Simulation summary

Compound; Symmetry; System; experiment; Theory; Result
Ca2AuO3; C2/m; -; -; r2SCAN+rVV10; formation energy -2.18 eV atom⁻¹
SnCs2Sb2; Ibam; -; -; DFT (r2SCAN); "crystal density 4.34 g/cm3; energy relative to the most stable decomposition products -16 meV atom⁻¹; E_coh 2.47 eV atom⁻¹"
Ge3SiO8; Cmmm; temperature: 300; -; Boltzmann equation in the hybrid HSE06; "average lattice thermal conductivity at 300 K from the Boltzmann transport equation (HSE06) 39.74 W/(m·K); κL along the lowest-κ direction at 300 K (HSE06, BTE) 33.89 W/(m·K); anisotropy factor κ_lat(max)/κ_lat(min) at T = 300 K from the BTE with the HSE06 hybrid functional 1.42; mean frequency-normalised phonon linewidth at 300 K from HSE06 Boltzmann transport 0.79 %; coherence (tunnelling) conductivity normalised to total κL at 300 K (HSE06 + BTE) 1.28 %"
Al3BS6; P63; (10-11) face; -; DFT (r2SCAN); surface energy γ 0.49 J/m²
Ge5SeS4; R3m; -; -; DFT (r2SCAN); cell volume per atom 22.1 A^3/atom
Al2ZnSiN4; P-42m; -; -; DFT (r2SCAN); magnetic moment 0.00 μB/atom
ZnCdAs4; Pc; -; -; DFT (r2SCAN); "modulus of rigidity 28 GPa; E-modulus 72 GPa"
SrSeF; C2/m; -; -; r2SCAN+U; compression modulus 46 GPa
La3S4; I-43d; -; -; r2SCAN+rVV10; magnetic moment 0.00 μB/atom
rocksalt PbS; -; temperature: 300, bands: hse06, carriers: holes, doping: 19; band gap 0.41 eV (powder, diffuse reflectance); derived from HSE06 and from r2SCAN's bands fitted to HSE06's (with spin-orbit coupling); calculated electronic band gap Eg with SOC included 0.32 eV
K2TiOS2; P21/c; -; -; r2SCAN+rVV10; formation energy -2.02 eV atom⁻¹
MoKOCl5; C2/m; (20-1) face; -; r2SCAN+rVV10; surface energy γ 0.10 J/m²
NiO2; C2/m; -; -; DFT (r2SCAN); cell volume per atom 9.1 A^3/atom
TlNbI3BrCl2; P1; (111) surface; -; r2SCAN+rVV10; surface energy γ 0.10 J/m²
InGeTaO6; P312; -; -; DFT (r2SCAN); "crystal density 7.54 g/cm3; E_coh 5.76 eV atom⁻¹"
LiNaB2C2; P-6m2; -; -; DFT (r2SCAN); "r2SCAN λep at a hole doping of 0.1 h⁺/atom 1.06; logarithmic average frequency of the Eliashberg function α²F(ω) from r2SCAN with 0.1 doped holes per atom 57.7 meV; superconducting Tc from an anisotropic r2SCAN calculation at a hole concentration of 0.1 per atom 113.8 K; SC transition temperature (r2SCAN, hole-doped, 0.1 h⁺/atom) 52.9 K"
Ir3TaH; Pm-3m; -; -; SCAN; "crystal density 20.89 g/cm3; density of states at the Fermi energy 0.37 per eV per atom"
SiC2; P43212; -; -; r2SCANh; "high-frequency relative permittivity 10.41; lowest Γ-point optical vibrational wavenumber 234 cm⁻¹; max. Gamma-point phonon frequency (incl. LO/TO splitting) 970 cm⁻¹"
Cd2Ge2As3P; C2; (310) face; -; r2SCAN+rVV10; surface energy γ 0.79 J/m²
ZnAu2Na2; I4/mmm; -; -; DFT (r2SCAN); "average interband ε2 from 800 to 2500 nm 0.1; average C_abs/V of a small sphere in water (λ = 700–1350 nm) 32.7 μm² per μm³; average C_abs/V of a small sphere in water (λ = 400–700 nm) 6.3 μm² per μm³"
Sr4Bi3; I-43d; -; -; r2SCAN+rVV10; compression modulus 33 GPa
ZnSrOTe; R3m; -; -; r2SCAN with the gap of HSE06, with independent particles; "film extinction coefficient at 193 nm 1.73; refractive index n of the film at 193 nm 2.60"
NiMoN2; P63/mmc; -; -; DFT (r2SCAN); formation energy -0.27 eV atom⁻¹
CoNi2Si6; Cmcm; spin-orbit: if heavy; -; phonons alone in r2SCAN, at 300 K; "r2SCAN electron-phonon resistivity at 300 K, SOC-corrected where applicable 6.29 μΩ-cm; electron mean free path λ at 300 K (r2SCAN, with any SOC correction) 32.4 nm"